First-principles data

Ruddlesden–Popper Li2SrNb2O7 in I4/mmm, no. 139, -0.5% (001) biaxial strain
functional: HSE06
lattice constant a: 3.917 Å
lattice constant c: 18.28 Å
density: 4.728 g/cm³
mean distance to the nearest neighbour: 2.020 Å
shortest distance from Li to its first shell of neighbours: 2.051 Å
longest distance from Li to its first shell of neighbours: 2.051 Å
experiment: unstrained Li2SrNb2O7 (I4/mmm): a = 3.958, c = 18.011 Å (diffraction)

Ti2TaAl in P4/mmm, no. 123
functional: PBEsol
formation energy: -0.22 eV/atom

CuGeF6 in P-3, no. 147
functional: SevenNet-0 (machine-learned potential)
volume: 13.2 Å³/atom

HfSeBr2 in R3m, no. 160
functional: r2SCAN
computed band gap: 2.30 eV